DFT results

Mg2CdZn3S6 (space group P3m1, No. 156) by HSE06 -> volume 17.4 Å³ per atom
Li2LaAlO4 (space group I-42m, No. 121), (110)-plane biaxial strain: +0.8% by r2SCAN -> volume 11.3 Å³ per atom
MgNbVO2F8 (space group Cm, No. 8) by BEEF-vdW -> volume 15.9 Å³ per atom
Cu (space group Fm-3m) by vdW-DF-cx -> volume 11.4 Å³ per atom [observed: volume 11.79 Å³/atom (293 K, diffraction)]
MgZnAl (space group F-43m, No. 216) by r2SCAN -> volume 19.2 Å³ per atom
TiTa2B4 (space group Immm, No. 71) by LAK -> volume 10.3 Å³ per atom
beta-Ga2O3, (010)-plane biaxial strain: +1.5% by GFN1-xTB (tight binding) -> volume 11.4 Å³ per atom [observed: unstrained Ga2O3 (C2/m): volume 10.44 Å³/atom (273 K, diffraction)]
double perovskite LiBa2ReO6 (space group Fm-3m, No. 225) by MACE-MPA-0+D3(BJ) (machine-learned potential) -> volume 13.6 Å³ per atom
Sr2CdSe3 (space group Immm) by r²SCAN+D3(BJ) -> volume 27.7 Å³ per atom
Co2HfSi2 (space group I4/mmm, No. 139), (100)-plane biaxial strain: -1.5% by r²SCAN+SOC -> volume 12.8 Å³ per atom
Cs3AuSeS (space group R3c, No. 161) by r2SCAN -> volume 42.7 Å³ per atom
TaCrC (space group P3m1, No. 156) by HSE06 (remark: doubtful: the cells may be in different spin or electronic states, so their differences needn't come from the stated change) -> volume 11.6 Å³ per atom